| Formula | Space group | Theory | Result | experiment |
|---|---|---|---|---|
| LuMnOP | No. 129 | r2SCAN | maximum magnetic moment on an individual atom 3.50 μB; μ_0M_s 0.00 T; energy by which FM order is favored over the best competing order -426 meV per magnetic atom | - |
| AuInY$_{2}$ | No. 225 | PBE | shear elastic modulus 26.7 GPa; Young modulus 71 GPa | - |
| ClCsFe$_{2}$O$_{3}$ | No. 160 | PBE | maximum magnetic moment on an individual atom 3.54 μB; μ_0M_s 0.61 T | - |
| ilmenite cadmium titanium oxide | - | HSE06 | average volume per atom 12 Å³ per atom | volume = 11.85 Å³/atom (diffraction) |